Computed values

LDA predicts that rhombohedral Pb7S4Se3 (space group R-3m, no. 166) (R-3m configuration, 43% heteroatomic pairs) has a calculated band gap of 0.22 eV.
PBEsol gives triclinic H6Li2O10SSe (space group P1, no. 1) ((010) plane strained biaxially by -0.8%) a lattice constant a of 5.319 Å, a lattice constant b of 5.467 Å, a lattice constant c of 7.553 Å, a density of 2.483 g/cm³, a mean distance to the nearest neighbour of 1.326 Å and a shortest distance from Se to its first shell of neighbours of 1.632 Å.
LDA predicts that rutile HfO2 (space group P4_2/mnm, no. 136) has a calculated band gap of 3.81 eV. As measured, HfO2 (phase not stated) has a band gap of 5.65 eV (indirect).
PBE gives orthorhombic BaO6SrZr2 (space group Amm2, no. 38) a volume of 14.8 Å³/atom.
PBE predicts that AlC2Ta3 MAX phase (ε_[1-100] = -1%, uniaxial) has a mean transverse strain of 0.229 %.
PBE gives monoclinic Ga3Ir2La2Sb3 (space group Cm, no. 8) ((001) plane strained biaxially by -1%) a volume of 23.1 Å³/atom.
PBEsol predicts that orthorhombic GePbSiSn (space group Pmm2, no. 25) ((001) plane strained biaxially by +1.5%) has a calculated band gap of 0.00 eV.
PBEsol gives InAuS3 (space group Cc) (-0.75% biaxial strain in the (001) plane) a longest distance from S to its first shell of neighbours of 2.627 Å and a strain normal to the (001) plane of 0.284 %.
HSE06@PBE predicts that 4H-ZnSe (space group P63mc) has a calculated smallest direct gap of 2.150 eV. In the lab, ZnSe (F-43m) shows a band gap of 2.67 eV (300 K, direct).
r2SCAN predicts that tetragonal In2LaSn (space group P4/mmm, no. 123) has an elastic constant C33 of 83.53 GPa, an elastic constant C44 of 30.09 GPa, a Poisson's ratio (Hill average) of 0.290, a longitudinal speed of sound in a polycrystal of 3.538 km/s, a transverse speed of sound in a polycrystal of 1.923 km/s and an elastic Debye temperature of 212.2 K.
PBEsol gives trigonal CoO6Zn5 (space group P3m1, no. 156) ((0001) plane strained biaxially by +1%) (remark: doubtful) a density of states within about 0.4 eV of the Fermi level of 0.183 states/eV per atom and a spin polarisation near the Fermi level of -83.11 %.
PET-OMAD-S (machine-learned potential) gives hexagonal BNi4Y (space group P6/mmm, no. 191) (ε_[11-20] = +1.5%, uniaxial) a volume of 12.1 Å³/atom.
optB88-vdW gives hexagonal CaPb2 (space group P6_3/mmc, no. 194) a formation energy of -0.32 eV/atom.
PBE gives tetragonal HgMg6Sn (space group P4/mmm, no. 123) a formation energy of -0.14 eV/atom.
PBE gives monoclinic As7Ga8P (space group Pm, no. 6) a hole mass (harmonic mean over directions) of 0.054 m_e.
PBE predicts that Cu has a density of states at the Fermi level of 0.306 states/eV per atom, a mean Fermi velocity of 10.92 10⁵ m/s, a shear modulus (Hill average) of 50.48 GPa, a Young's modulus (Hill average) of 135.1 GPa, an elastic constant C11 of 174.0 GPa and an elastic constant C12 of 122.0 GPa. Experimentally, it has a shear modulus of 45 GPa (approximate), a Young's modulus of 125 GPa (fcc), a C11 of 169 GPa and a C12 of 121.4 GPa (fcc).